Formula, Space group, System, Method, Remark, Result, expt.
wolframite-type MgMoO4, P2/c, -, DFT-LDA, -, average electronic part of the relative permittivity 4.829; mean long-wavelength refractive index 2.197, "MgMoO4 (C2/m): refractive index = 1.83 (powder, at 589 nm, middle principal value, grain immersion in white light)"
KRbLaYTeS₃, "Pm, #6", -, r2SCAN meta-GGA, -, average electronic part of the relative permittivity 4.728; mean long-wavelength refractive index 2.175, -
Ca₆Se₃TeS₂, "C2/m, #12", -, GGA-PBEsol, -, average electronic part of the relative permittivity 5.851; mean long-wavelength refractive index 2.419, -
ordered Cs₀.₅Rb₀.₅K₀.₇₅Na₀.₂₅S, "Fmm2, #42", -, r2SCAN meta-GGA, -, average electronic part of the relative permittivity 3.304; mean long-wavelength refractive index 1.817, -
Ba₄Te₃O, "Pm-3m, #221", -, r2SCAN meta-GGA, doubtful, average electronic part of the relative permittivity 5.229; mean long-wavelength refractive index 2.287, -
SrAl₂SnO₆, "R-3, #148", -, r2SCAN+D3(BJ), -, average electronic part of the relative permittivity 2.943; mean long-wavelength refractive index 1.716; birefringence (ne − no) -0.084, -
ordered Sr₀.₅Ca₁.₅NF, "R-3m, #166", -, r2SCAN+D3(BJ)-ATM, -, average electronic part of the relative permittivity 4.083; mean long-wavelength refractive index 2.021; birefringence (ne − no) 0.001, -
Cs₂ThPbS₄, "P2/m, #10", -, GGA-PBEsol, -, average electronic part of the relative permittivity 5.758; mean long-wavelength refractive index 2.400, -
ordered GaP₀.₂As₀.₈, "Imm2, #44", -, GGA-PBEsol, doubtful, average electronic part of the relative permittivity 13.21; mean long-wavelength refractive index 3.635, -
CsInBr₃, "Imm2, #44", -, SG4, -, average electronic part of the relative permittivity 2.954; mean long-wavelength refractive index 1.719, -
Fr2YInI6, Fm-3m, -, r2SCAN meta-GGA, -, average electronic part of the relative permittivity 3.873; mean long-wavelength refractive index 1.968; birefringence (ne − no) 0.000, -
NaLi₂N₉, "C2/m, #12", -, DFT-LDA, -, average electronic part of the relative permittivity 2.696; mean long-wavelength refractive index 1.642, -
KLiMgTe2, Cm, -, r2SCAN meta-GGA, -, average electronic part of the relative permittivity 4.394; mean long-wavelength refractive index 2.096, -
CdPbSe₂, "Pmc2₁, #26", -, SG4, -, average electronic part of the relative permittivity 8.431; mean long-wavelength refractive index 2.904, -
Na₄BaP₂, "R-3m, #166", -, GGA-PBEsol, doubtful, average electronic part of the relative permittivity 8.497; mean long-wavelength refractive index 2.915, -
YSi2TaO8, I-4m2, -, GAM, -, average electronic part of the relative permittivity 4.082; mean long-wavelength refractive index 2.021; birefringence (ne − no) 0.082, -
KVCl₆, "F-43m, #216", -, GGA-PBEsol, doubtful, average electronic part of the relative permittivity 4.838; mean long-wavelength refractive index 2.199, -
MgGaAlSeSTe₂, "P1, #1", -, r2SCAN+D4, -, average electronic part of the relative permittivity 6.024; mean long-wavelength refractive index 2.454, -
scandium(III) sulfide, "C2/m, #12", uniaxial strain ε = -2.25% along [010], GGA-PBEsol, doubtful, average electronic part of the relative permittivity 8.627; mean long-wavelength refractive index 2.937, -
Al₇As₅Sb₂, "R3m, #160", -, GGA-PBEsol, doubtful, average electronic part of the relative permittivity 10.38; mean long-wavelength refractive index 3.221, -
K₆OPo₂, "P-3m1, #164", -, GGA-PBEsol, doubtful, average electronic part of the relative permittivity 4.611; mean long-wavelength refractive index 2.147, -
RbCdP, P4/nmm, -, GGA-PBEsol, doubtful, average electronic part of the relative permittivity 9.522; isotropic average of the lattice thermal conductivity tensor at room temperature 2.866 W m-1 K-1; κL perpendicular to c at room temperature 3.573 W m-1 K-1; lattice thermal conductivity in the c direction at room temperature 1.451 W m-1 K-1; lattice thermal conductivity (κxx + κyy + κzz)/3 at room temperature with one isotope per element 2.920 W m-1 K-1; mean long-wavelength refractive index 3.086, -
YSi₂TaSe₈, "I-4m2, #119", -, r2SCAN+D3(BJ), doubtful, average electronic part of the relative permittivity 10.86; mean long-wavelength refractive index 3.296, -
ordered CsMgAuSe₁.₅S₀.₅, "Cm, #8", -, GGA-PBEsol, -, average electronic part of the relative permittivity 5.318; mean long-wavelength refractive index 2.306, -
Cs₂TlInTe₂, "Pm, #6", (1+1) SL, AM05, -, average electronic part of the relative permittivity 6.971; mean long-wavelength refractive index 2.640, -
Ra2SrSe3, Immm, -, GGA-PBEsol, -, average electronic part of the relative permittivity 5.389; mean long-wavelength refractive index 2.321, -
Li₂CdPbBr₆, "R3, #146", -, DFT-LDA, -, average electronic part of the relative permittivity 4.520; mean long-wavelength refractive index 2.126; birefringence (ne − no) -0.011, -
ordered Mg₀.₅Cd₀.₅S₀.₂₅Te₀.₇₅, "Pmm2, #25", -, GGA-PBEsol, doubtful, average electronic part of the relative permittivity 6.738; mean long-wavelength refractive index 2.596, -
Li₂SrGeSe₂S₂, "Fmm2, #42", -, EV93, -, average electronic part of the relative permittivity 4.894; mean long-wavelength refractive index 2.212, -
GaSiO₃, "P-31m, #162", -, HLE16, -, average electronic part of the relative permittivity 3.074; mean long-wavelength refractive index 1.753; birefringence (ne − no) 0.068, -
CsNaSeF₆, "P312, #149", -1% isotropic strain within the (0001) plane, r2SCAN+D3(BJ)-ATM, -, average electronic part of the relative permittivity 2.091; mean long-wavelength refractive index 1.446; birefringence (ne − no) -0.002, -
ZnCd2Se3, Cc, -, GGA-PBEsol, doubtful, average electronic part of the relative permittivity 7.952; mean long-wavelength refractive index 2.820, -